{"compound": "Y8MgNi3F32", "space_group": "C2/m", "method": "r²SCAN+U", "shear modulus [GPa]": 41, "Young modulus [GPa]": 108}
{"compound": "Gd4As3", "space_group": "I-43d", "method": "r²SCAN+rVV10", "maximum local magnetic moment [μ_B]": 7.30, "spontaneous magnetization [T]": 2.13, "modulus of the electron spin polarization P(E_F) [%]": 22, "min(E_non-FM) − E_FM [meV per magnetic atom]": 81}
{"compound": "Co4Ga13", "space_group": "C2/m", "system": "(11-1) slab, nonmagnetic calculation", "method": "r²SCAN", "surface energy γ [J/m^2]": 0.65}
{"compound": "SrSn", "space_group": "Cmcm", "method": "r²SCAN+rVV10", "volume per atom [Å3/atom]": 34.3, "lab value": "volume = 34.25 Å³/atom (diffraction)"}